Computed values

trigonal MnS2 (P-3m1)
functional: rVV10
computed band gap: 0.00 eV
experimental value: MnS2 (Pa-3): band gap = 2.0 eV (approximate value quoted from Zhou et al.)

tetragonal SrRhGa (P4/nmm)
functional: HSE06
computed band gap: 0.00 eV

orthorhombic In2AlAs3(110) surface (Cmc2_1), 8.2-Å-thick slab
functional: r2SCAN
computed band gap: 1.75 eV

Sn2GeSSe5 (Cm)
functional: B3PW91
computed band gap: 1.57 eV

FePt4Pd (P4/mmm), (110) surface, 3.9 Å film
functional: r2SCAN
computed band gap: 0.00 eV

zeta-Nb2O5
functional: HSE06
computed band gap: 4.06 eV
experimental value: Nb2O5 (phase not stated): band gap = 3.48 eV

trigonal SrMnTeO6(11-20) surface (P312), 7.6-Å-thick slab
functional: HSE12
computed band gap: 3.59 eV

Pb2HgS2I2 (C2/m), (010) surface, 11.1 Å film
functional: r2SCAN
computed band gap: 2.46 eV

monoclinic Ba2AuS2Cl (C2/m)
functional: HSE06
remark: doubtful: the cells may differ in a second way, such as a distortion that only some of them made, so their differences needn't come from the stated change
computed band gap: 3.41 eV

orthorhombic YRuSi(010) surface (Pnma), 4.3-Å-thick slab
functional: PBEsol+DMFT
computed band gap: 0.00 eV

tetragonal TaNb4Mn5(110) surface (P4/mmm), 8.6-Å-thick slab
functional: HSE06
computed band gap: 0.00 eV

tetragonal YZnNiGe2(100) surface (I-4m2), 6.0-Å-thick slab
functional: HSE06
computed band gap: 0.00 eV

trigonal Hf2PdNi3Al2 (P3m1)
functional: HSE06
computed band gap: 0.00 eV

Mn2AlSi, film with its surfaces parallel to the (100) planes, thickness ≈ 8 Å, indices referred to the ordered cell
functional: HSE06
computed band gap: 0.00 eV

trigonal Nb4Mn6SiGe (P-3m1)
functional: HSE06
computed band gap: 0.00 eV

Hf3ZrBi2P2 (P3m1), (11-20) surface, 3.8 Å film
functional: HSEsol
computed band gap: 0.00 eV

tetragonal MnNi4Si6 (I-42m)
functional: r2SCAN+rVV10
computed band gap: 0.00 eV

tetragonal Hf3Pd5(110) surface (P4/mmm), 7.2-Å-thick slab
functional: PBEsol
computed band gap: 0.00 eV

tetragonal Cu2CrSe4 (I-42m), two-dimensional structure, 1L nanosheet
functional: HISS
computed band gap: 1.28 eV

monoclinic HgMg4SeTe4 (Cm)
functional: HSE06
computed band gap: 1.46 eV

orthorhombic Y2Cu2Ga(110) surface (Cmmm), 3.9-Å-thick slab
functional: PBEsol
computed band gap: 0.00 eV

tetragonal ScCuOS(100) surface (P4/nmm), 10.8-Å-thick slab
functional: HSE06
remark: doubtful: the cells may differ in a second way, such as a distortion that only some of them made, so their differences needn't come from the stated change
computed band gap: 2.66 eV

tetragonal Ag2UF8 (I4/mmm)
functional: mTASK
computed band gap: 1.71 eV

tetragonal Au5Cu(110) surface (P4/mmm), 4.0-Å-thick slab
functional: r2SCAN
computed band gap: 0.00 eV